Simulation summary

| formula | symmetry | system | experiment | method | remark | result |
|---|---|---|---|---|---|---|
| MnBi2Te4 | R-3m | substitutional copper impurity at the manganese site, 1 out of 4 | - | PBE+D3(BJ) | doubtful | substitution energy E_sub 0.67 eV |
| titanium dioxide-B | - | - | TiO2 (P42/mnm): volume 10.39 Å³/atom (diffraction) | SevenNet-l3i5 (machine-learned potential) | - | V/N 12.2 Å3/atom |
| Ti2HfCN2 | I4/mmm | (110) surface, 6.6 Å film | - | revPBE | - | density of states N(E) averaged over approximately E_F ± 0.2 eV 0.288 states/eV per atom |
| BaSrHfZrO6 | P4/mmm | substitutional lanthanum impurity at the zirconium site, 1 out of 4 | - | GGA-PBEsol | doubtful: the moment doesn't fit the electron count, so bands are partly filled on this k-mesh | cell spin magnetic moment 0.556 μ_B; largest on-site spin moment 0.081 μ_B |
| manganese phosphorus triselenide | R-3 | freestanding sheet, layer number N = 1 | - | rev-vdW-DF2 | not the ground state | ⟨d_NN⟩ 2.322 Å; thickness between the outermost atoms 3.363 Å; length of lattice vector a 6.297 Å |
| Si7C | P-43m | neutral C-on-Si antisite (next to 1 C), 32-atom cell | - | r²SCAN | - | density of states N(E) averaged over approximately E_F ± 0.4 eV 0.066 states/eV per atom |
| CuI | P4/nmm | sheet, 3 layers | - | GLLB-SC | - | conduction-band effective mass 0.27 m_0 |
| Sn4Se3S5 | Cm | freestanding sheet, layer number N = 1 | bulk SnS1.25Se0.75 (alloy, P-3m1): optical gap 1.71 eV (300 K, piezoreflectance) | HSE06@PBE | - | calculated direct gap E_g,dir 1.696 eV |